DFT results

Measurements on Al (Fm-3m) find a shear modulus of 26.5 GPa (isotropic-solid value), a Young's modulus of 70 GPa (fcc), a C11 of 107 GPa (face-centred cubic, literature experiment) and a C12 of 60.41 GPa (single crystal, 298 K). Al (Fm-3m) was studied in RPBE, where its DOS within ~0.2 eV of EF equals 0.384 states/eV per atom, its mean Fermi speed equals 14.94 10⁵ m/s, its GH equals 36.59 GPa, its VRH-averaged elastic modulus E equals 95.95 GPa, its elastic stiffness coefficient c11 equals 127.6 GPa and its elastic stiffness coefficient c12 equals 63.27 GPa.
ScTaV4 (F-43m) was studied in PBE, where its DOS within ~0.2 eV of EF equals 2.317 states/eV per atom.